Computed values

With r2SCAN+U, we obtain for La4CuMn3O12 (space group P-1) a net magnetization of 0.50 Bohr magnetons per atom. With r2SCAN+U, we obtain for CoF6Sr (space group R-3) a net magnetization of 0.12 Bohr magnetons per atom. With DFT (r2SCAN), we obtain for Ba3InSr (space group C2/m) a net magnetization of 0.00 Bohr magnetons per atom. Calculations on Co3Ni2Pt2 (space group C2/m) with DFT (r2SCAN) yield a net magnetization of 1.15 Bohr magnetons per atom. With DFT (r2SCAN), we obtain for Ti4CuInC2 (space group P-6m2) a net magnetization of 0.09 Bohr magnetons per atom. With DFT (r2SCAN), we obtain for CrNiIr (space group P21/m) a net magnetization of 0.00 Bohr magnetons per atom. With r2SCAN+U, we obtain for CdCu2F9Tl3 (space group C2) a net magnetization of 0.00 Bohr magnetons per atom. With r2SCAN+U, we obtain for LaNi2O4 (space group C2/c) a net magnetization of 0.43 Bohr magnetons per atom. With r2SCAN+U+rVV10, we obtain for TlCaMoCl6 (space group P-31c) a net magnetization of 0.00 Bohr magnetons per atom. With r2SCAN+rVV10, we obtain for Na2PaS6Y2 (space group C2/m) a net magnetization of 0.09 Bohr magnetons per atom. With DFT (r2SCAN), we obtain for CeCuSi (space group P63/mmc) a net magnetization of 0.35 Bohr magnetons per atom. Experimentally, it has a saturation moment per atom of 0.4 μB (powder, 4.2 K, magnetization to 35 T extrapolated to zero field). With r2SCAN+U, we obtain for Ba2NaO6Pu (space group Fm-3m) a net magnetization of 0.00 Bohr magnetons per atom. Calculations on CoS (space group P4/m) with DFT (r2SCAN) yield a net magnetization of 0.00 Bohr magnetons per atom. Calculations on Al2Ti6Zn (space group C2/m) with DFT (r2SCAN) yield a net magnetization of 0.00 Bohr magnetons per atom. With DFT (r2SCAN), we obtain for GaNV2 (space group R-3m) a net magnetization of 0.00 Bohr magnetons per atom. Calculations on CuF3Li (space group Cc) with DFT (r2SCAN) yield a net magnetization of 0.00 Bohr magnetons per atom. Calculations on Se4Tl3U (space group P2/c) with r2SCAN+rVV10 yield a net magnetization of 0.00 Bohr magnetons per atom. Calculations on KBaGdWO6 (space group F-43m) with DFT (r2SCAN) yield a net magnetization of 0.70 Bohr magnetons per atom. With r2SCAN+U, we obtain for Mg2MnTaO6 (space group P1) a net magnetization of 0.40 Bohr magnetons per atom. With DFT (r2SCAN), we obtain for Sc12AgIn3 (space group P4/mmm) a net magnetization of 0.38 Bohr magnetons per atom. With DFT (r2SCAN), we obtain for CCrGaMo (space group P-6m2) a net magnetization of 0.52 Bohr magnetons per atom. Calculations on C3Ga3Mn4Y2 (space group C2) with DFT (r2SCAN) yield a net magnetization of 0.16 Bohr magnetons per atom. Calculations on AlSiY2 (space group Pmc21) with DFT (r2SCAN) yield a net magnetization of 0.00 Bohr magnetons per atom. Calculations on LaNi4Ag (space group F-43m) with DFT (r2SCAN) yield a net magnetization of 0.25 Bohr magnetons per atom. With r2SCAN+U+rVV10, we obtain for TlPbVCl6 (space group P312) a net magnetization of 0.22 Bohr magnetons per atom. Calculations on F6HfPu (space group Fm-3m) with DFT (r2SCAN) yield a net magnetization of 0.74 Bohr magnetons per atom. Calculations on BaCa14Mg (space group Amm2) with DFT (r2SCAN) yield a net magnetization of 0.02 Bohr magnetons per atom. With r2SCAN+U, we obtain for NiIrO4 (space group I41md) a net magnetization of 0.17 Bohr magnetons per atom. Calculations on CuF6NaNi (space group P-31c) with r2SCAN+U yield a net magnetization of 0.00 Bohr magnetons per atom. Calculations on NiIr (space group P-6m2) with DFT (r2SCAN) yield a net magnetization of 0.80 Bohr magnetons per atom. With DFT (r2SCAN), we obtain for Nb3P6TeO24 (space group R3) a net magnetization of 0.03 Bohr magnetons per atom. With r2SCAN+rVV10, we obtain for Co2CsSe3 (space group Cmcm) a net magnetization of 0.00 Bohr magnetons per atom.